First-principles data

CRh3Y in #221 was studied in r2SCAN, where its resistivity at 300 K of a square wire 8 nm wide in r2SCAN equals 175.1 μΩ cm. As measured, CoPt (P4/mmm) has an ordered moment of 1.7 μB (for Co, on a powder) and a net moment of 1.2 μB/atom. L10 CoPt was studied in r2SCAN, where its largest atomic moment equals 2.20 μB, its magnetisation equals 1.07 T, its size of the spin polarisation at Fermi level equals 59 % and its lead of parallel spins over the best other order equals 25 meV per magnetic atom. LiNbS4Ta in #10 (wavelength: 633, thickness: 10) was studied in r2SCAN, where its reflectance at 633 nm equals 52 %, its plasmonic quality −ε1/ε2 at 633 nm equals 0.65, its lightness L* equals 71, its redness a* equals 1, its yellowness b* equals 33 and its chroma C* equals 33. H3LiMoN2 in #187 was studied in vdW-DF3-opt2, where its volume equals 9 Å³/atom. AcCClN2 in #11 was studied in r2SCAN, of the electrons alone, at long wavelengths, where its refractive index equals 1.994 and its birefringence equals 0.348. CaV3O7 in Pnma was studied in r2SCAN+U, where its net magnetic moment equals 0.0 μB/atom. LiIn2SbSe2 in I-4m2 was studied in r2SCAN+rVV10, averaged at 300 K, where its mean hole mass equals 0.46 mₑ. OSSn2 in #129 was studied in r2SCAN+rVV10, where its density equals 5.42 g/cm³, its energy above competing phases equals 86 meV/atom and its cohesive energy equals 4.12 eV/atom. Within r2SCAN, ordered Ba0.5Ca0.5S in #166 is found to have a net magnetic moment of 0.0 μB/atom. Within r2SCAN, Ni6ScV in #194 is found to have a root-mean-square Fermi velocity of 2.28 10⁵ m/s. CuGe2P3 in Cmc21 was studied in r2SCAN, where its mean electron effective mass equals 0.32 m_e. Within r2SCAN+rVV10, Ca3GeSe4 in Pmn21 is found to have a density-of-states mass of the electrons of 1.38 mₑ, an electron mass in the lightest direction of 0.22 mₑ, an electrons' distance to the next band at their edge of 0.41 eV, a density-of-states mass of the holes of 1.38 mₑ, a hole mass in the lightest direction of 0.27 mₑ and a holes' distance to the next band at their edge of 0.54 eV. In the lab, Sm2SiO4Te (Pbcm) shows a volume of 15.22 Å³/atom (diffraction). Sm2SiO4Te in Pbcm was studied in r2SCAN, where its volume equals 15 Å³/atom. C2MoZr in #194 was studied in PBEsol, quasi-harmonic to first order, where its mean linear thermal expansion at 300 K by PBEsol equals 4.3 10⁻⁶/K, its mean linear thermal expansion from 300 to 1000 K by PBEsol equals 5.5 10⁻⁶/K and its mean Grüneisen parameter at 300 K by PBEsol equals 1.48. Mo2S4Se2W in #156 was studied in r2SCAN+D4, where its hole mass in the lightest direction equals 0.57 mₑ, its hole mass in the heaviest direction equals 4.42 mₑ, its holes' distance to the next band at their edge equals 0.93 eV and its mean hole mass within the layers equals 0.57 mₑ. CuP3Si2 in #44 was studied in r2SCAN, where its density equals 3.30 g/cm³, its cohesive energy equals 4.17 eV/atom and its states at Fermi level equals 0.048 per eV per atom.